- Ag2SiS3(021) surface (Cc): r²SCAN E_surf 0.4 J/m2
- Nb4W2Mo3(10-11) surface (P-3m1): r²SCAN E_surf 3.4 J/m2
- Ru7B3 (P63mc): r²SCAN phonon-limited resistivity at room temperature along the most conductive direction (r2SCAN, with any spin-orbit correction) 107.11 micro-ohm cm
- CaAuBi (F-43m): GGA-PBEsol volume 27 Å3/atom [lab value: volume 26.80 Å³/atom (diffraction)]